{"compound": "SnGe3(11-20) surface", "space_group": "R3m, No. 160", "system": "6.3 Å film, hydrogen-capped", "method": "DFT (r2SCAN)", "theoretical minimum vertical band gap [eV]": 1.661}
{"compound": "InAl2As3", "space_group": "Cc", "system": "(010) surface, 18.5 Å film", "method": "hybrid DFT (HSE06)", "theoretical minimum vertical band gap [eV]": 2.095}
{"compound": "SrTl2O2", "space_group": "R-3m", "method": "vdW-DF-cx", "theoretical minimum vertical band gap [eV]": 1.533}
{"compound": "Sr3SeTe2", "space_group": "Immm", "system": "(010) surface, 13.0 Å film", "method": "HSEsol", "theoretical minimum vertical band gap [eV]": 2.562}
{"compound": "KNa2P(1 0 0) surface", "space_group": "Pmmn, No. 59", "system": "4.9 Å film", "method": "evGW0@r2SCAN", "theoretical minimum vertical band gap [eV]": 1.786}
{"compound": "GeSiO4(0 1 0) surface", "space_group": "Pc, No. 7", "system": "21.2 Å film", "method": "HSE06@PBE", "theoretical minimum vertical band gap [eV]": 4.959}
{"compound": "Ga2GeTe(1 1 0) surface", "space_group": "I-42d, No. 122", "system": "16.8 Å film", "method": "HISS", "theoretical minimum vertical band gap [eV]": 1.498}
{"compound": "Cs4ZnAs2", "space_group": "R-3m, No. 166", "method": "HISS+SOC", "theoretical minimum vertical band gap [eV]": 1.624, "harmonic average of the effective mass of holes over crystal directions [m0]": 1.314}
{"compound": "Mg2SeTe(1 1 0) surface", "space_group": "I-42d, No. 122", "system": "13.1 Å film", "method": "HISS", "theoretical minimum vertical band gap [eV]": 3.780}
{"compound": "TlInSe(1 0 0) surface", "space_group": "C2/m, No. 12", "system": "5.4 Å film", "method": "DFT-PBEsol", "theoretical minimum vertical band gap [eV]": 0.891}
{"compound": "Rb2SiH5F(1 0 0) surface", "space_group": "I4mm, No. 107", "system": "8.6 Å film", "method": "DFT-PBEsol", "theoretical minimum vertical band gap [eV]": 2.581}
{"compound": "α-ZrNCl", "method": "r2SCAN+rVV10", "theoretical minimum vertical band gap [eV]": 2.235, "experiment": "ZrNCl (R-3m): smallest direct gap = 3.4 eV (at an unstated temperature, by optical absorption)"}